formula & space group & system & experiment & theory & average volume per atom [Å³ per atom] \\
\hline
cubic HgCo$_2$O$_4$ & Fd-3m & - & - & r²SCAN & 11 \\
antifluorite K2PtCl6 & - & - & volume 25.18 Å³/atom (98 K, diffraction) & r²SCAN & 26 \\
tetragonal Mg$_3$BePo$_4$ & I-42m & - & - & HSEsol & 33 \\
rhombohedral HfTa$_3$O$_6$ & R-3 & non-spin-polarized & - & PBE & 14 \\
hexagonal CaCuAs & P6$_3$/mmc & - & - & PBE & 20 \\
hexagonal Ni$_6$Ge$_2$P & P-6 & - & - & r²SCAN & 12 \\
Ba2Lu2S5 & Cmcm & - & - & r²SCAN+rVV10 & 26 \\
marcasite FeTe2 & Pnnm & - & volume 21.44 Å³/atom (diffraction) & r²SCAN & 21 \\
trigonal CsVMo$_2$O$_8$ & P-3m1 & - & volume 18.45 Å³/atom (diffraction) & r²SCAN & 19 \\
tetragonal GdU$_2$SbO$_4$ & P4/mmm & - & - & r²SCAN & 17 \\
orthorhombic La$_{13}$Mn$_2$Ag$_4$ & Immm & - & - & r²SCAN & 33 \\
AgRhO3 & Im-3 & - & - & PBE & 11 \\
triclinic Na$_2$Ni(SeO$_4$)$_2$·2H$_2$O & P-1 & - & - & r²SCAN+U+rVV10 & 10 \\
CsMoO(P2O7) & P21/c & - & volume 15.10 Å³/atom (diffraction) & r²SCAN+U & 15 \\
orthorhombic Ba$_2$SiS$_4$ & Pnma & - & - & r²SCAN+rVV10 & 26 \\
trigonal Fe$_2$O$_3$ & P-3m1 & - & Fe2O3 (R-3c): volume 10.06 Å³/atom (diffraction) & HSE06 & 11 \\